| Crystal | Space group | Case | Functional | Remark | Result | experimental value |
|---|---|---|---|---|---|---|
| CNSOF5 | P-1 | (111) surface | r²SCAN+rVV10 | - | surface energy γ 0.13 J/m² | - |
| cubic LaEuMg₄ | F4̄3m | - | r²SCAN+rVV10 | - | bulk modulus K 34 GPa | - |
| monoclinic Fe₄Rh₃ | C2/m | (010) facet | r2SCAN | - | work function Φ 4.66 eV | - |
| tetragonal Cs₄Mg₃Cl₁₀ | I4/mmm | anion: Cl | r²SCAN+rVV10 | - | energy change on hydrolysis to give HCl 0.25 eV per H₂O | - |
| orthorhombic YMoO₃ | Pnma | - | r²SCAN+U | - | magnetic moment per atom 0.00 μB/atom | - |
| orthorhombic Mn₃Co₃Ga₂ | Pmmm | (001) facet | RPBE | - | H adsorption energy (RPBE) -0.48 eV; OH adsorption energy (RPBE) -0.65 eV; energy of adsorption of H minus that of OH using the Hammer–Hansen–Nørskov revised PBE (RPBE) functional 0.17 eV | - |
| monoclinic La₂₄Al₇VO₄₈ | Cm | - | HSE06 | the magnetic order is undecided | magnetic moment per atom 0.03 μB/atom | - |
| trigonal Gd₂SiI₂ | P3̄m1 | - | r2SCAN | - | shear elastic modulus 11 GPa; E-modulus 27 GPa | - |
| orthorhombic CdBeS₂ | Pna2₁ | gap: HSE06, wavelength: 589, thickness: 500 | an independent-particle absorption spectrum (r²SCAN, shifted to HSE06's gap) | - | calculated optical absorption edge minus bandgap 0.07 eV; index of refraction n for 589 nm light 2.38; birefringence at 589 nm 0.060 | - |
| cubic perovskite CsCaF₃ | - | - | r²SCAN+rVV10 | - | bulk modulus K 58 GPa | bulk modulus = 50.9 GPa (from measured elastic constants) |
| cubic ZrAuIn | F4̄3m | - | r²SCAN+rVV10 | - | shear elastic modulus 57 GPa; E-modulus 149 GPa | - |
| monoclinic CsYI₄ | C2/c | (110) facet | r²SCAN+rVV10 | - | VBM depth below vacuum 5.60 eV | - |
| tetragonal CaMnFeGe₂ | I4̄m2 | - | r2SCAN | - | average energy of a set of vacancies 1.65 eV | - |
| Ti2VIn | P4/mmm | face: (1 0 2) | r²SCAN+rVV10 | - | average surface energy γ_avg of the Wulff particle 2.04 J/m²; relative area of the most exposed facet family in the Wulff construction 29.8 %; flatness of the Wulff construction 1.08; elongation of the Wulff polyhedron 1; sphericity of the Wulff shape 0.95; nanoparticle formation energy (size 5 nm) 0.079 eV/atom | - |
| Ruddlesden–Popper Sr₃Ru₂O₇ | Ccce | (010) facet, sites: 1 | RPA, on RPBE's structures | - | RPA adsorption energy of H 0.31 eV | - |
| rhombohedral Sr₃NiPtO₆ | R3̄c | - | r2SCAN | - | calculated smallest direct gap 2.30 eV | - |
| hexagonal Hf₃Pd₃Al₂ | P6₃/mcm | - | r2SCAN | - | mass per unit volume 10.88 g/cm^3; ΔE vs. competing phases 4 meV per atom; cohesive energy Ec 5.60 eV/atom; density of states at the Fermi level 0.51 per eV per atom | - |
| orthorhombic SrCa(CO₃)₂ | Pmc2₁ | - | G0W0 with spin-orbit coupling | - | calculated Eg 8.31 eV | - |
| monoclinic RbTlSe₃ | P2₁/c | (100) facet | r2SCAN | - | VBM depth below vacuum 5.05 eV | - |
| cubic GdNi₂Sn | Fm3̄m | (210) facet | r2SCAN | - | work function Φ 3.33 eV | - |
| orthorhombic SrV₂O₅ | Pmmn | - | r2SCAN | - | average volume per atom 13.3 A^3/atom | - |
| tetragonal Y₂AsSe | P4/mmm | (001) facet | r2SCAN | - | surface energy γ 0.69 J/m² | - |
| tetragonal Cs₂Hg₆S₇ | P4₂nm | - | r²SCAN+rVV10 | - | bulk modulus K 38 GPa | - |
| monoclinic SmSb₃Se₆ | P2₁/m | - | r²SCAN+rVV10 | 4f levels left out | calculated Eg 0.74 eV | - |